Simulation summary

[DFT-r2SCAN] AuInO2 (R-3m), -3% uniaxial strain along [11-20]: mean ε_trans = 0.810 %
[PET-OMat-S (machine-learned potential)] Ti2ZrNbGe2Si6 (C222), +1.6% biaxial strain in the (010) plane, other dimensions held: strain energy Es = 7.203 meV per atom, average of the two in-plane principal stresses (tension taken as positive) = 4.451 GPa
[DFT-PBEsol] TiSiC2 (P63mc): elastic modulus C33 = 243.7 GPa, elastic modulus C44 = 54.45 GPa, hole effective mass (harmonic mean over directions) = 0.694 mₑ
[MACE-MPA-0 (machine-learned potential)] VMoTa2C4 (C2/m) (remark: without LO-TO splitting): highest Γ-point phonon frequency = 652 cm-1
[DFT (LDA)] Sn2SSeTe2 (Cm), using the Mo2SSeTe2 cell parameters: density of states N(E) averaged over approximately EF ± 0.4 eV = 0.509 states/eV per atom
[DFT-PBEsol] GeS, two-dimensional crystal, uniaxial strain εyy = +1.2%, y in-plane and ⊥ shortest lattice vector: unit cell dimension a = 3.711 angstrom, average nearest-neighbour interatomic distance = 2.377 angstrom, geometric thickness (center to center of the outermost atoms) = 2.436 angstrom, d_min(S–first shell) = 2.377 angstrom, maximum first-shell bond length around sulfur = 2.494 angstrom, in-plane lateral strain = -0.633 %
[DFT-PBE] Fe2BiTiO6 (R3), under 6 GPa pressure: density of states N(E) averaged over approximately EF ± 0.2 eV = 0.738 states/eV per atom, maximum site-projected spin moment = 3.558 μ_B
[PBE+D3(BJ)] GaIn3Te2Se2 (P3m1), biaxially strained by +1.5% in the (0001) plane, cell otherwise fixed: strain energy Es = 2.835 meV per atom, average of the two in-plane principal stresses (tension taken as positive) = 1.133 GPa
[DFT-PBEsol] CoRuTaTi (P4mm): enthalpy of formation = -0.4 eV per atom
[AM05] AlGaInN3 (P3m1): calculated band-gap energy = 0.9 eV
[PBE+U] Nb2FeCrO8 (Imm2): net magnetic moment μ = 0.2 μB/atom
[revPBE] ZnMn2S4 (Fd-3m): net magnetic moment μ = 0.6 μB/atom
[PW91] Ag2CuSn (Pmn21): calculated band-gap energy = 0.0 eV
[PBE+D4] In4TeSe2S (P3m1): bulk elastic modulus = 28 GPa
[WC] 18R-ZnS (R3m), +1% uniaxial strain along [0001]: calculated smallest valence-to-conduction band gap at the same k-point = 2.288 eV [lab value: unstrained ZnS (sphalerite, F-43m): band gap 3.7 eV (0 K)]
[MACE-MPA-0 (machine-learned potential)] TiPb2C3 (P3m1): frequency of the lowest Γ-point optical mode (negative values denote imaginary frequencies) = -441.4 cm-1
[PET-OMat-S+D3(BJ) (machine-learned potential)] MgI2 (R-3m), +1.5% biaxial strain in the (0001) plane: strain energy Es = 2.808 meV per atom, average of the two in-plane principal stresses (tension taken as positive) = 0.858 GPa
[DFT-PBEsol] Cu8PdMg3 (P-4m2), shear strain of +2.25% between the [100] and [001] directions: density of states N(E) averaged over approximately EF ± 0.4 eV = 0.354 states/eV per atom, shearing stress (τ) = 1.307 GPa
[PET-OMat-S+D3(BJ) (machine-learned potential)] Zr3Ge3N8 (R3): bulk elastic modulus = 58 GPa
[DFT-r2SCAN] Sr2TiSnO6 (I4/m): volume = 13 Å³/atom
[DFT-PBEsol] TaKS3 (R3c) (remark: doubtful): hole effective mass (harmonic mean over directions) = 0.905 mₑ
[DFT-PBEsol] TiZrSr2O6 (I4/m), -0.75% [110] uniaxial strain: volume = 13 Å³/atom
[DFT (LDA)] Fe (Im-3m), magnetic ordering: ferromagnetic: volume = 10 Å³/atom [lab value: Fe (Im-3m): volume 11.64 Å³/atom (10 K, diffraction)]
[DFT-r2SCAN] Pd2Pt2GeSi3 (Pm), shear strain of +3% between the [100] and [010] directions: calculated band-gap energy = 0.0 eV